Calculated properties

r2SCAN+rVV10 predicts that cobalt digermanide (space group Pnnm, #58) has a volume of 14.8 Å³/atom. r2SCAN-L gives YHf<sub>2</sub>B<sub>6</sub> (yttrium hafnium boride) (space group P6/mmm, #191) a volume of 10.5 Å³/atom. DFT (r2SCAN) gives Ba<sub>4</sub>Sr<sub>2</sub>Te<sub>5</sub>S (space group Cm, #8) a hole mass (harmonic mean over directions) of 0.455 m_e and an energy of mixing from Ba2SrS3 and Ba2SrTe3 in the P-3m1 structure of 26.08 meV/atom. DFT (PBEsol) predicts that Ti6Ga2P (space group P-62m) has a volume of 15.5 Å³/atom. r2SCAN-L gives ScHfN (scandium hafnium nitride) (space group P-6m2, #187) a computed band gap of 0.00 eV. DFT (PBEsol) predicts that NaScCdH6 (space group P-6, #174) has a computed smallest direct gap of 2.952 eV. HSE03 predicts that B<sub>4</sub>N<sub>2</sub>PAs (space group P3m1, #156) (shear strain of +0.75% between the [11-20] and [0001] directions) (remark: doubtful) has a computed smallest direct gap of 0.408 eV. DFT (r2SCAN) gives Y<sub>2</sub>ScCu<sub>2</sub>AgO<sub>6</sub> (space group C2, #5) a mean distance from Cu to its 2 nearest neighbours of 1.835 Å and a mean distance from Ag to its 2 nearest neighbours of 2.013 Å. In experiments on GaTe0.5Se0.5 (alloy, monoclinic, C2/m), the band gap is 1.8 eV (nanostructure, photoluminescence). GW (G0W0 from r2SCAN) predicts that Ga<sub>2</sub>TeSe (space group P-6m2, #187) (+1.2% [11-20] uniaxial strain) has a computed smallest direct gap of 1.208 eV. TM predicts that intermetallic Ni<sub>2</sub>Cu<sub>3</sub> (space group R-3m, #166) has a net magnetic moment of 0.09 μB/atom. DFT (LDA) gives intermetallic CsLiAuBi (space group Ama2, #40) (remark: doubtful: the gap is so narrow that the bands may be crossed or inverted) a computed smallest direct gap of 0.319 eV. MACE-MPA-0 (machine-learned potential) predicts that Sr<sub>2</sub>SbBr (space group P4/mmm, #123) has a bulk modulus of 33 GPa. PET-OMAD-S (machine-learned potential) predicts that intermetallic Mg<sub>3</sub>Ga (space group Pm-3m, #221) has a lowest optical phonon at the zone centre (negative if imaginary) of 127.2 cm⁻¹. DFT (PBEsol) predicts that Pb2TiHfO6 (space group P4mm) has a computed band gap of 1.67 eV. When unstrained ZnTe (F-43m) is measured, the volume is 28.08 Å³/atom (diffraction). DFT (PBEsol) gives sphalerite zinc telluride (+2.4% [001] uniaxial strain) a volume of 28.1 Å³/atom. HSEsol predicts that intermetallic HgPdAu<sub>6</sub> (space group I4/mmm, #139) (remark: doubtful) has a density of states within about 0.2 eV of the Fermi level of 0.272 states/eV per atom. DFT (PBEsol) gives Cu2AlInSeSTe2 (space group P1) a volume of 24.4 Å³/atom. LDA+SOC predicts that CsYSe2 (space group P-3m1) has a hole mass (harmonic mean over directions) of 0.400 m_e. DFT (r2SCAN) gives HfRu<sub>4</sub>VN<sub>6</sub> (hafnium ruthenium vanadium nitride) (space group P3m1, #156) a volume of 10.1 Å³/atom. DFT (PBEsol) predicts that TaZrCN (space group P6<sub>3</sub>mc, #186) has a density of states within about 0.2 eV of the Fermi level of 0.257 states/eV per atom, a shear modulus (Hill average) of 168.1 GPa, a Young's modulus (Hill average) of 421.6 GPa, an elastic constant C11 of 495.9 GPa, an elastic constant C12 of 172.5 GPa and an elastic constant C13 of 161.7 GPa. DFT (PBEsol) predicts that Pt<sub>2</sub>Te (platinum telluride) (space group P6<sub>3</sub>/mmc, #194) (uniaxial ε_[1-100] = +4.5%, ε<sub>⊥</sub> = 0) has a density of states within about 0.2 eV of the Fermi level of 0.508 states/eV per atom, an energy relative to the unstrained cell of 24.30 meV/atom and a uniaxial stress, positive in tension of 8.706 GPa. PBEsol+D3 gives In<sub>2</sub>GaAlSb<sub>4</sub> (indium gallium aluminum antimonide) (space group R3m, #160) a volume of 31.6 Å³/atom. PET-MAD-S 1.6+D3(BJ) (machine-learned potential) gives Ga<sub>9</sub>NAs<sub>8</sub> (space group P31m, #157) (+0.8% biaxial strain parallel to (10-10)) an energy relative to the unstrained cell of 1.267 meV/atom and a mean in-plane stress, positive in tension of 1.224 GPa. LAK predicts that intermetallic VNb<sub>2</sub> (space group P-3m1, #164) has a volume of 17.3 Å³/atom.